Computed values

At the r²SCAN level, chromium gallium carbide (Cr2GaC) in C2/m shows an average volume per atom of 11.8 A^3/atom.
According to r2SCAN+rVV10, Zr2Pt2GaSb in I-42d has an average volume per atom of 20.5 A^3/atom.
At the PBEsol level, AgCd2GaO4 in Pmn21 shows an average volume per atom of 14.7 A^3/atom.
At the PET-OMAD-S (machine-learned potential) level, Ru2CuAl6 in P-3m1 shows an average volume per atom of 16.2 A^3/atom.
According to SevenNet-l3i5 (machine-learned potential), ordered In0.2Ga0.8P in I-4m2 has an average volume per atom of 21.9 A^3/atom.
At the HISS level, Mg6AlSn in Amm2 shows an average volume per atom of 21.9 A^3/atom.
At the PBEsol level, L12 CrPd3 in Pm-3m (uniaxial strain ε = -1.5% along [001]) shows an average volume per atom of 14.2 A^3/atom.
At the r2SCAN+rVV10 level, CuSnF6 in P-1 shows an average volume per atom of 12.5 A^3/atom. Measurements on it find a volume of 13.44 Å³/atom (diffraction).
According to MACE-MPA-0 (machine-learned potential), Au2Cu2SnSb in I4mm (+1% biaxial strain in the (001) plane) has an average volume per atom of 19.2 A^3/atom.
At the r2SCAN+D3(BJ) level, Bi3AlSe6 in R3m shows an average volume per atom of 27.0 A^3/atom.
At the PBEsol level, Ca2TaNbO7 in Cm shows an average volume per atom of 15.8 A^3/atom.
At the r²SCAN level, ordered Ge0.5Si0.5O2 in Cmmm (under biaxial strain of +2% in the (001) plane) shows an average volume per atom of 8.8 A^3/atom.
According to PET-OMat-S (machine-learned potential), VMo3N4 in P-6m2 has an average volume per atom of 9.7 A^3/atom.
At the LAK level, Pt4Pb in I4/m shows an average volume per atom of 17.9 A^3/atom.
At the PET-OMAD-S (machine-learned potential) level, ordered PbZnS0.5TeSe0.5 in Pm shows an average volume per atom of 27.8 A^3/atom.
According to PBEsol, TiNi2 in Fd-3m has an average volume per atom of 12.1 A^3/atom.
At the HSE06 level, PtAuCuIn in F222 shows an average volume per atom of 16.2 A^3/atom.
At the r²SCAN level, D022 VNi3 in I4/mmm shows an average volume per atom of 10.9 A^3/atom. In experiments on it, the volume is 11.14 Å³/atom (diffraction).
According to HSE06, Hf3TiRu2Pt2Sb4 in C2 has an average volume per atom of 20.4 A^3/atom.
At the r²SCAN level, ordered Al0.5In0.5O in I4mm shows an average volume per atom of 15.0 A^3/atom.
According to PET-OMAD-S (machine-learned potential), VZn2Al in P4/mmm has an average volume per atom of 13.6 A^3/atom.
According to HSE06, ordered Sn0.9Si0.1 in I-4 has an average volume per atom of 33.4 A^3/atom.
At the LDA level, Ir3Ni in R-3m shows an average volume per atom of 13.0 A^3/atom.
At the PET-OMat-S (machine-learned potential) level, BaNiCu in P-6m2 shows an average volume per atom of 23.4 A^3/atom.
At the PET-OMat-S (machine-learned potential) level, Ba2HfS2Se2 in I4/mmm shows an average volume per atom of 29.3 A^3/atom.
According to HISS, MgCd7C4 in P-43m has an average volume per atom of 15.7 A^3/atom.
At the rVV10 level, ScBr2I in C2/m (remark: doubtful: it relaxed to a cell whose proportions differ from the given one's by over 8%) shows an average volume per atom of 30.7 A^3/atom.
At the r2SCAN+D3(BJ)-ATM level, ordered Mg0.2Hg0.8S0.2Se0.2Te0.6 in Cm shows an average volume per atom of 31.0 A^3/atom.
At the HSE06 level, TiWB in Cmcm shows an average volume per atom of 12.1 A^3/atom.
At the PBEsol level, ordered In0.75Ga0.25P0.75As0.25 in Cm (under biaxial strain of +1.2% in the (001) plane) shows an average volume per atom of 25.0 A^3/atom.
At the LC-ωPBE level, BaCaOSe in P6_3mc shows an average volume per atom of 27.5 A^3/atom.
At the r2SCAN+D3(BJ) level, Mo2RuCu in Cmmm shows an average volume per atom of 13.9 A^3/atom.